rMS-RPBEl gives CaIn2Zn3 (space group No. 123) an atomic volume of 21.8 A^3/atom.
HSE predicts that FeNiAl2 (space group No. 123) has an electronic density of states near the Fermi level (within about 0.2 eV) of 0.228 states/eV per atom and an average electron speed at the Fermi level of 6.737 10⁵ m/s.
HSE gives CaPb2WO6 (space group No. 12) (remark: doubtful: the cell and its end members may not have kept one structure) an E_mix (ref. Ca3WO6 and Pb3WO6, both C2/m) of -38.81 meV atom⁻¹.
r²SCAN predicts that Mg3Pb3Se5Te (space group No. 156) has a calculated min. direct gap of 1.510 eV.
GGA-PBEsol gives ScTiCo4Al2 (space group No. 123) an electronic density of states near the Fermi level (within about 0.2 eV) of 0.693 states/eV per atom, a spin polarisation of the electronic states near the Fermi level of 17.51 % and a maximum site-projected spin moment of 0.110 μB.
GGA-PBEsol predicts that ordered Hg0.5Cd0.5Se (space group No. 26) (remark: without LO-TO splitting) has a highest Γ-point phonon frequency of 188 cm^-1.
r²SCAN+D3(BJ) predicts that wolframite-type MgMoO4 has a min. optical phonon freq. at Γ (imag. as negative) of 114.5 cm^-1, an average high-frequency dielectric constant of 4.510 and a n_avg (long-wavelength limit, mean over directions) of 2.124. Experiment gives MgMoO4 (C2/m) a refractive index of 1.83 (powder, at 589 nm, middle principal value, grain immersion in white light).
MACE-MPA-0 (machine-learned potential) predicts that TiNiGe (space group No. 62) (+2% uniaxial strain along [010]) has an atomic volume of 14.2 A^3/atom.